Simulation summary

Formula & Symmetry & Case & Theory & Remark & Result & observed \\
\hline
Zn$_{2}$SSe & P$\bar{4}$m2, no. 115 & +1% biaxial strain in the (001) plane & CHGNet 0.3.0 (machine-learned potential) & - & strain energy per atom 0.432 meV atom⁻¹; half-trace of the in-plane stress tensor (compression negative) 0.399 GPa & - \\
MgCuZn & Imma, no. 74 & -1.6% biaxial strain in the (001) plane & PBEsol & - & mean density of states in a window of roughly ±0.2 eV centred on E$_{F}$ 0.233 states/eV per atom; strain energy per atom 4.333 meV atom⁻¹; half-trace of the in-plane stress tensor (compression negative) -3.010 GPa & - \\
ScIn$_{2}$AlO$_{6}$ & R3, no. 146 & - & SevenNet-l3i5 (machine-learned potential) & - & lowest zone-centre optic mode frequency (negative when imaginary) 152.7 cm-1 & - \\
Cd$_{5}$SeTe$_{4}$ & R3m, no. 160 & - & PBEsol & - & computed smallest valence-to-conduction band gap at the same k-point 0.344 eV & Cd5SeTe4 (alloy, F-43m): band gap = 1.43 eV (photoluminescence) \\
Zr$_{2}$CSn MAX phase & P6$_{3}$/mmc, no. 194 & +0.8% uniaxial strain along [11-20] & PET-MAD-S 1.6 (machine-learned potential) & - & mean atomic volume 18 A^3/atom & - \\
NbWS$_{4}$ & Cm, no. 8 & +2.4% biaxial strain in the (100) plane, other dimensions held & GFN1-xTB (tight binding) & - & computed bandgap energy 0.0 eV & - \\
WGeSi & Cmmm, no. 65 & +2.4% biaxial strain in the (001) plane, other dimensions held & r2SCAN & - & mean density of states in a window of roughly ±0.2 eV centred on E$_{F}$ 0.183 states/eV per atom & - \\
Ti3SiO8 & Cmmm & - & PBE & doubtful & electron effective mass 1.12 m0 & - \\
WS$_{3}$ & P6/mmm, no. 191 & - & GFN1-xTB (tight binding) & - & mean atomic volume 28 A^3/atom & - \\
PbTiO$_{2}$S & Pmm2, no. 25 & at 9 GPa & PBE & - & mean atomic volume 15 A^3/atom & - \\
WMoN$_{2}$ & Pmc2$_{1}$, no. 26 & - & PBEsol & - & enthalpy of formation -0.5 eV/atom & - \\
Rb$_{2}$Ca$_{2}$Cl$_{5}$Br & Cmmm, no. 65 & - & PBE0@PBE & - & computed smallest valence-to-conduction band gap at the same k-point 6.750 eV & - \\
Al3PAs2 & Imm2 & - & r2SCAN+rVV10 & doubtful & electron effective mass 0.31 m0 & - \\
SnSi$_{5}$C$_{6}$ & P3m1, no. 156 & - & MACE-MPA-0 (machine-learned potential) & - & mean atomic volume 11 A^3/atom & - \\
Cs$_{2}$LiAlI$_{6}$ & P4/mmm, no. 123 & - & PBEsol & - & mean atomic volume 38 A^3/atom & - \\
delta-NbNi$_{3}$ & - & +2.4% biaxial strain in the (010) plane, other dimensions held & AM05 & - & computed bandgap energy 0.0 eV & - \\